Computed values

(110)-oriented chalcopyrite silver gallium sulfide surface (space group I-42d), thickness t = 7.9 Å by PBE+rVV10L → VBM depth below vacuum 5.9 eV
BiTeI (bismuth telluroiodide) (space group P3m1), nanosheet, 1-layer-thick film by PBE+D3(BJ) (remark: doubtful) → VBM depth below vacuum 5.6 eV
(100)-oriented In₂AlN₃ surface (space group Cmc2₁), thickness t = 10.3 Å by DFT-LDA → VBM depth below vacuum 5.4 eV
BiSbSeTe₂, nanosheet by DFT (PBE) (remark: doubtful) → VBM depth below vacuum 5.3 eV
rhombohedral tungsten disulfide, nanosheet, 2 ML by r²SCAN+rVV10 (remark: doubtful) → VBM depth below vacuum 5.4 eV [experiment: WS2 (R3m): ionisation energy 5.74 eV (film, 1 layer)]
(11-20)-oriented ordered AlP₀.₅As₀.₅ surface (space group P3m1), thickness t = 5.9 Å by vdW-DF-C09 → VBM depth below vacuum 5.5 eV
GeSi2N4 (space group P21/m), (010) surface, 4.4 Å film by PBE+D3 → VBM depth below vacuum 5.9 eV
(001)-oriented ordered Si₀.₅Ge₀.₅ surface (space group C2/c), H-capped slab of thickness 5.6 Å by DFT-LDA → VBM depth below vacuum 5.4 eV
3R-molybdenum diselenide, nanosheet, 2 ML by HSE06 hybrid DFT (remark: doubtful) → VBM depth below vacuum 5.5 eV
ZnO (zinc oxide), film, in (10-10) orientation,, thickness t ≈ 14 Å by HSE06@PBE → VBM depth below vacuum 7.3 eV
(010)-oriented ordered Ga₀.₇₅Al₀.₂₅P₀.₇₅As₀.₂₅ surface (space group Cm), thickness t = 7.9 Å by DFT-LDA → VBM depth below vacuum 5.6 eV
HfO2 (space group Pca21), (100) surface, 10.4 Å film by revTPSS → VBM depth below vacuum 7.2 eV